At the revTPSS level, KPb2Cl5 (P21/c) (remark: it relaxed far from the starting structure; without LO-TO splitting) shows a highest optical phonon frequency at Γ of 210 cm⁻¹.
Experiment gives CdF2 (Fm-3m) a highest zone-centre phonon of 315 cm⁻¹ (300 K, Raman scattering). According to LAK, fluorite CdF2 (Fm-3m) (remark: without LO-TO splitting) has a highest optical phonon frequency at Γ of 313 cm⁻¹.
According to SCAN, fluorite-type SrCl2 (Fm-3m) (remark: without LO-TO splitting) has a highest optical phonon frequency at Γ of 191 cm⁻¹.
Experimentally, CuGaS2 (I-42d) has a highest zone-centre phonon of 372 cm⁻¹ (chalcopyrite, Raman spectroscopy). According to SCAN, chalcopyrite CuGaS2 (I-42d) (remark: without LO-TO splitting) has a highest optical phonon frequency at Γ of 362 cm⁻¹.
In the lab, SnO2 (P42/mnm) shows a highest zone-centre phonon of 782 cm⁻¹ (rutile, single crystal, B2g). According to BEEF-vdW, rutile SnO2 (remark: without LO-TO splitting) has a highest optical phonon frequency at Γ of 703 cm⁻¹.
When KBr (Fm-3m) is measured, the highest zone-centre phonon is 115 cm⁻¹ (film, far-infrared transmission). According to HSE06+D3, rock-salt KBr (remark: without LO-TO splitting) has a highest optical phonon frequency at Γ of 127 cm⁻¹.
In the lab, ZnAl2O4 (Fd-3m) shows a highest zone-centre phonon of 758 cm⁻¹ (single crystal, Raman). At the PBE+D3 level, ZnAl2O4 spinel (Fd-3m) (remark: without LO-TO splitting) shows a highest optical phonon frequency at Γ of 755 cm⁻¹.
According to DFT-HSE06, PtSe2 (P-3m1) (remark: it relaxed far from the starting structure; without LO-TO splitting) has a highest optical phonon frequency at Γ of 243 cm⁻¹.
At the RPBE level, CdI2-type ZrSe2 (remark: it relaxed far from the starting structure; without LO-TO splitting) shows a highest optical phonon frequency at Γ of 239 cm⁻¹.
At the revPBE level, K2CrO4 (Pnma) (remark: it relaxed far from the starting structure; without LO-TO splitting) shows a highest optical phonon frequency at Γ of 917 cm⁻¹.
Measurements on SrF2 (Fm-3m) find a highest zone-centre phonon of 383 cm⁻¹ (fluorite, 300 K). According to DFT-PBE, cubic SrF2 (remark: without LO-TO splitting) has a highest optical phonon frequency at Γ of 270 cm⁻¹.
As measured, TbMnO3 (Pnma) has a highest zone-centre phonon of 612.2 cm⁻¹ (powder, polarized micro-Raman at room temperature). At the AM05 level, orthorhombic TbMnO3 (remark: without LO-TO splitting) shows a highest optical phonon frequency at Γ of 629 cm⁻¹.
Experiment gives TbPO4 (I41/amd) a highest zone-centre phonon of 1048 cm⁻¹ (295 K, micro-Raman). According to RPBE, xenotime TbPO4 (remark: without LO-TO splitting) has a highest optical phonon frequency at Γ of 988 cm⁻¹.
According to B3LYP, WOCl4 (I4) (remark: it relaxed far from the starting structure; without LO-TO splitting) has a highest optical phonon frequency at Γ of 891 cm⁻¹.
According to BLYP, NdGaO3 (Pnma) (remark: without LO-TO splitting) has a highest optical phonon frequency at Γ of 595 cm⁻¹.
At the PET-MAD, harmonic, on a structure that the potential relaxed and DFT didn't level, rock-salt TiN (Fm-3m) (remark: without LO-TO splitting) shows a highest optical phonon frequency at Γ of 535 cm⁻¹.